Compound  Space group  System  expt.  Method  Result
KB6 (potassium hexaboride)  Pm-3m  -  -  SCAN  volume 10.6 A^3/atom
rock-salt strontium monoselenide  Fm-3m  on the r2SCAN+rVV10 structure  band gap 3.81 eV (NaCl structure, 2 K, indirect, X-Gamma)  G0W0@PBE  calculated band gap Eg 3.80 eV
CuV2S4  Fd-3m  -  -  DFT-PBE  volume 17.0 A^3/atom
KNb3O8 (potassium triniobate)  Cmcm  -  volume 14.91 Å³/atom (diffraction)  BEEF-vdW  volume 15.8 A^3/atom